| Compound | Symmetry | Method | low-frequency dielectric constant | measured |
|---|---|---|---|---|
| LiPaN2 | I41/amd | r²SCAN | 26.1 | - |
| zinc-blende CdSe | F-43m | r²SCAN | 10.1 | CdSe (P63mc): static permittivity 10 (labelled high frequency) |
| RuTeSe | P213 | r²SCAN | 22.0 | - |
| alpha-NaAsF6 | - | r²SCAN | 3.6 | - |
| Na3Ti2Si2O8(PO4) | Cc | r²SCAN | 12.3 | - |
| AgAlI4 | Cmcm | r2SCAN+rVV10 | 8.3 | - |
| Li2PdI6 | C2/m | r2SCAN+rVV10 | 11.0 | - |
| LiSr(CO3)F | P-6 | r²SCAN | 9.9 | - |
| ZrBr2 | C2/m | r2SCAN+rVV10 | 11.8 | - |
| Lu2O2Te | I4/mmm | r²SCAN | 26.9 | - |
| RbReO4 | I-42m | r²SCAN | 3.9 | - |
| zeta-V2O5 | - | r²SCAN | 21.2 | V2O5 (Pmmn): static permittivity 13.84 |
| ZnTa2O6 | P42/mnm | r²SCAN | 39.3 | ZnTa2O6 (Pbcn): static permittivity 37.6 (ceramic, microwave frequency) |
| Hf(CN2)2 | C2/c | r²SCAN | 11.2 | - |
| CsAuSe2 | C2/c | r2SCAN+rVV10 | 7.7 | - |
| SrMgZn4P4 | C2/m | GGA-PBEsol | 30.7 | - |
| Ta2O3(C2O4)2 | C2/m | r2SCAN+rVV10 | 11.7 | - |
| NdTaO4 | P21/c | r²SCAN | 39.2 | NdTaO4 (M-type fergusonite, I2/a, C2/c): static permittivity 18.7 (ceramic, 300 K, infrared reflectivity fit) |
| Rb2MoSe4 | Pnma | r2SCAN+rVV10 | 8.1 | - |
| K3Ba3AsP2 | P-62m | r²SCAN | 47.9 | - |
| CdZnGeSe4 | I-4 | r2SCAN+rVV10 | 10.2 | - |
| As2Te2S | P21/c | r2SCAN+rVV10 | 15.2 | - |
| Ba2InTaO6 | Fm-3m | r²SCAN | 26.1 | static permittivity 37.2 (ceramic, microwave frequency) |
| CdGeN2 | P41212 | r²SCAN | 11.9 | - |
| xenotime-type LuAsO4 | - | r²SCAN | 9.6 | - |
| double perovskite Ca3WO6 | - | HSE | 26.5 | static permittivity 15.3 (polycrystal, microwave dielectric measurement) |
| Th2(CN2)N2 | Immm | r²SCAN | 14.1 | - |
| K2Na3(CN2)2(N3) | C2/m | r²SCAN | 9.3 | - |
| PKU-5 (Al4B6O15) | - | r²SCAN | 5.5 | - |
| Ca4Ti3GeO12 | P21/c | r²SCAN | 75.7 | - |
| h-GaTe | - | r2SCAN+rVV10 | 10.1 | GaTe (monoclinic, C2/m): static permittivity 9.66 (in the basal plane) |
| TiGeO4 | P21212 | GGA-PBEsol | 31.4 | - |